Within LDA, trigonal scandium indium gallium nitride Sc₃In₂GaN₆ [#156] is found to have a volume of 13.7 Å³ per atom.
Within LDA, L12 Cu₃Ag is found to have a volume of 12.3 Å³ per atom.
trigonal KNaPb₇ intermetallic [#156] was studied in PET-OMAD-S (machine-learned potential) (remark: doubtful: it relaxed to a cell whose proportions differ from the given one's by over 8%), where its volume equals 34.0 Å³ per atom.
Within GGA-PBEsol, monoclinic hafnium titanium carbide Hf₅TiC₆ [#12] is found to have a volume of 11.9 Å³ per atom.
LiLa2RuO6 [P21/c] was studied in PET-OMat-S (machine-learned potential) (remark: not the ground state), where its volume equals 12.6 Å³ per atom. Experiment gives it a volume of 12.20 Å³/atom (diffraction).
Within PBE+D3(BJ), rhombohedral ReW₃S₄Se₄ [#160] is found to have a volume of 18.2 Å³ per atom.
Within GGA-PBE, tetragonal CoTc intermetallic [#123] is found to have a volume of 12.3 Å³ per atom.
rhombohedral hafnium zirconium ruthenium antimonide HfZrRu₂Sb₂ [#160] was studied in PET-OMAD-S (machine-learned potential), where its volume equals 20.4 Å³ per atom.